We ran PBEsol on Ca$_{3}$HfZr$_{2}$O$_{9}$ (space group No. 65) and found that its volume is 13.7 Å³ per atom.
We ran r²SCAN on ScAlO$_{3}$ (space group No. 167) and found that its volume is 9.4 Å³ per atom. When ScAlO3 (Pnma) is measured, the volume is 9.30 Å³/atom (diffraction).
When Ca$_{2}$SnPBr$_{3}$ (space group No. 123) (+0.75% uniaxial strain parallel to [100]) is calculated with SevenNet-l3i5 (machine-learned potential), the volume is 29.7 Å³ per atom.
When AlGaHfMoO$_{8}$ (space group No. 8) ((010) biaxial strain, ε$_{∥}$ = +2.4%, ε$_{⊥}$ = 0) is calculated with HSE06@PBE, the theoretical smallest direct gap is 3.769 eV.
We ran r²SCAN on a sheet of NbW2S3Se3 and found that its work function is 5.63 eV.
When TiS2 (space group P-3m1) (+2.25% uniaxial strain along [11-20]) is calculated with LDA, the volume is 17.5 Å³ per atom. In experiments on unstrained TiS2 (P-3m1), the volume is 18.96 Å³/atom (diffraction).
We ran r²SCAN on V$_{2}$HfTa$_{2}$C$_{5}$ (space group No. 71) ((010) biaxial strain, ε$_{∥}$ = +1.6%, ε$_{⊥}$ = 0) (remark: doubtful: the k-mesh, or the interpolation on it, may be too coarse) and found that its density of states within about 0.2 eV of the Fermi level is 0.375 states/eV per atom.
When NaBiZr$_{2}$O$_{6}$ (space group No. 99) is calculated with revTPSS, the electron effective mass is 0.97 electron masses.
When cubic BAs is calculated with PBEsol, the volume is 13.6 Å³ per atom. Measurements on it find a volume of 13.63 Å³/atom (diffraction).
We ran PBE on hexagonal MoP and found that its lowest optical phonon at the zone centre (negative if imaginary) is 396.0 cm⁻¹.
We ran PBEsol on BiPb$_{2}$TaO$_{6}$ (space group No. 12) and found that its volume is 14.9 Å³ per atom.
When a freestanding sheet of Ga$_{2}$SeS is calculated with PW91 (remark: doubtful), the ionization energy is 6.23 eV.
When WNbS$_{4}$ (space group No. 187) is calculated with LDA (remark: doubtful: it includes the strain energy of another functional's geometry), the formation energy is -1.18 eV per atom.
When Sb$_{2}$Te$_{3}$ (space group No. 15) (under an applied pressure of 2 GPa) is calculated with r²SCAN+rVV10 (remark: doubtful), the density of states within about 0.2 eV of the Fermi level is 0.360 states/eV per atom.
We ran r²SCAN on NaMnVF$_{6}$ (space group No. 102) ((001) biaxial strain, ε$_{∥}$ = +1%, ε$_{⊥}$ = 0) (remark: doubtful: the run may have ended in a false, metastable or unconverged electronic or spin state) and found that its density of states within about 0.4 eV of the Fermi level is 0.359 states/eV per atom and its spin polarisation near the Fermi level is 100 %.
When RuCoGa$_{2}$ (space group No. 123) is calculated with PET-OMat-S (machine-learned potential), the formation energy is -0.26 eV per atom.
We ran LDA on Hg2SSe (space group P3m1) (-1.2% biaxial strain in the (0001) plane) and found that its energy relative to the unstrained cell is 1.860 meV/atom and its mean in-plane stress, positive in tension is -0.926 GPa.
We ran PBEsol on Si3C (space group Pmn21) and found that its lattice constant a is 3.362 Å, its lattice constant b is 5.777 Å, its lattice constant c is 6.051 Å, its density is 2.720 g/cm³ and its mean distance to the nearest neighbour is 1.925 Å.
When Sn4Se5S3 (space group Cm) (+3% uniaxial strain along [001]) is calculated with PBE+D3(BJ), the lowest optical phonon at the zone centre (negative if imaginary) is 58.72 cm⁻¹.
We ran PBEsol on O3-NaScO$_{2}$ (+3% (0001) biaxial strain) (remark: without LO-TO splitting) and found that its highest zone-center phonon is 500 cm⁻¹.
We ran RPBE on HfTeO$_{4}$ (space group No. 65) and found that its theoretical band gap is 1.37 eV.
We ran WC on AlInGa2O6 (space group P-3m1) (+1.5% biaxial strain in the (10-10) plane) (remark: doubtful: it includes the strain energy of another functional's geometry) and found that its energy relative to the unstrained cell is 9.147 meV/atom.
When LaGaSc$_{2}$O$_{6}$ (space group No. 146) is calculated with MACE-MPA-0+D3(BJ) (machine-learned potential), the volume is 12.1 Å³ per atom.
We ran LDA on Sc$_{2}$Ge$_{2}$S$_{5}$ (space group No. 164) (remark: without LO-TO splitting) and found that its highest zone-center phonon is 363 cm⁻¹.
We ran PET-OMat-S (machine-learned potential) on GeSiO4 (space group Cmmm) (-2% uniaxial strain along [001]) and found that its lowest optical phonon at the zone centre (negative if imaginary) is 149.3 cm⁻¹.
When HfNbAs4 (space group Cm) is calculated with PET-OMat-S (machine-learned potential), the bulk modulus is 95 GPa.
We ran GW (G₀W₀@LDA) on HCl (space group No. 107) (under an applied pressure of 3 GPa) and found that its theoretical band gap is 7.79 eV.
When scheelite SrWO$_{4}$ (under an applied pressure of 5 GPa) is calculated with PBEsol, the theoretical smallest direct gap is 4.432 eV.
When Sc$_{4}$Mn$_{3}$Fe$_{5}$ (space group No. 194) is calculated with PBE, the magnetic moment is 0.63 μB per atom.
We ran HSE06@PBE on a freestanding sheet of Bi$_{2}$Br$_{3}$I$_{3}$ (uniaxial strain of +1.2% in the sheet plane, transverse to the shortest primitive vector) (remark: doubtful) and found that its ionization energy is 7.31 eV.
We ran r²SCAN on Si$_{4}$C$_{3}$Ge (space group No. 38) (+2% uniaxial strain parallel to [001]) and found that its density of states within about 0.2 eV of the Fermi level is 0.095 states/eV per atom, its energy relative to the unstrained cell is 3.857 meV/atom and its uniaxial stress, positive in tension is 4.929 GPa.
When HgNO3 (space group R3m) is calculated with PBEsol (remark: without LO-TO splitting), the highest zone-center phonon is 1266 cm⁻¹.